Simulation summary

InFeTa2O8 (space group Cm) | HSE06 | V/N: 13.5 Å3/atom
trigonal KAcFeH6 (space group P3m1) | mBEEF (remark: doubtful: it relaxed to a cell whose proportions differ from the given one's by over 8%) | V/N: 13.0 Å3/atom
LaZrAgN (space group Cmcm), -2% biaxial strain in the (100) plane | PBEsol | V/N: 18.5 Å3/atom
orthorhombic MgIr2Se6 (space group Cmmm) | MACE-MPA-0 (machine-learned potential) | V/N: 22.7 Å3/atom
Nb5WCo4 (space group P4/mmm), +0.75% uniaxial strain along [001] | r2SCAN | V/N: 14.7 Å3/atom
tetragonal Zr2Si (space group I4/mcm), uniaxial strain ∥ [110]: -2.4% | PBEsol | V/N: 18.6 Å3/atom; vs measured: unstrained Zr2Si (I4/mcm): volume 19.39 Å³/atom (diffraction)
tetragonal LaBi (space group P4/mmm), at 1.5 GPa | PET-OMAD-S (machine-learned potential) | V/N: 30.6 Å3/atom
CdMg4S2Se3 (space group I-4m2) | HSE06 | V/N: 25.3 Å3/atom